Measurements on SnO2 (P42/mnm) find a band gap of 3.5 eV (n-type electrode). With DFT-HSE06, we obtain for rutile SnO2 (P42/mnm) a calculated energy band gap of 2.93 eV.
With r2SCAN+SOC, we obtain for a (100)-oriented Cs₂HgClBr₃ surface (Immm) (13.6 Å thin film) a CBM depth below vacuum of 3.98 eV.
With PET-OMAD-S (machine-learned potential), we obtain for a neutral missing Pt atom (site 1 of 4) in Nb₂Pt₉Au (P4/mmm) (24-atom supercell, referenced to the pure elements) an E_form of 1.37 eV.
Calculations on a (001) thin film of Ta₃Mo₄ (around 11 Å thick, {100} surface in the parent cubic setting, substitutional Nb on the outermost Mo sites) with DFT-r2SCAN yield a DOS near EF (about ±0.2 eV) of 0.938 states/eV per atom.
With DFT-HSE06, we obtain for a (010)-oriented Y₂ScAlO₆ surface (P2₁/c) (5.5 Å thin film) a γ_surf of 1.38 J/m².
With DFT-r2SCAN, we obtain for Cd substituting for Sc in YScO3 (Pnma) (1 in 8) a net spin magnetization integrated over the cell of 1 μB and a maximum atom-resolved spin moment of 0.165 μB.
With DFT-HSE06, we obtain for Na₂CaMgBr₆ (R3) a calculated energy band gap of 5.41 eV.
Calculations on a (11-20)-oriented InAl₃P₂Sb₂ surface (P3m1) (6.3 Å thin film) with HISS+SOC (remark: doubtful: it includes the strain energy of another functional's geometry) yield a γ_surf of 0.68 J/m².
Measurements on ScBiO3 (C2) find a volume of 13.73 Å³/atom (diffraction). With MACE-MPA-0 (machine-learned potential), we obtain for ScBiO₃ (P2₁/c) a volume per atom of 14.6 Å³ per atom.
With DFT-PBEsol, we obtain for a Hf dopant on a Nb site (site 3 of 3) in TaNb₅Mo₆ (C2/m) (1 out of 10) a DOS near EF (about ±0.4 eV) of 0.760 states/eV per atom.
Calculations on a (10-11)-oriented SrMg₂As₂ surface (P-3m1) (10.1 Å thin film) with HISS yield a calculated minimum direct band gap of 2.481 eV.
With PET-OMAD-S (machine-learned potential), we obtain for BaYTeSeH (Pmmm) a volume per atom of 28.1 Å³ per atom.
With DFT-HSE06, we obtain for a Cl dopant on a Te site (site 4 of 4) in MgCd₂SeTe₂ (P3m1) (1 out of 12) a calculated max. energy gap near EF of 1.055 eV and a calculated gap between the highest occupied and lowest unoccupied levels of 0.000 eV.
Calculations on Ti₄NiCu (P4/mmm) with WC yield a DOS near EF (about ±0.4 eV) of 0.797 states/eV per atom.
Calculations on a Zr dopant on a Sr site in tetragonal SrHfO₃ (1 out of 8) with DFT-HSE06 (remark: doubtful: it includes the strain energy of another functional's geometry) yield a substitution energy E_sub of 4.30 eV.
With SG4, we obtain for the (100) surface of V5Ge (Cmmm) (8.2 Å film) a workfunction of 4.74 eV.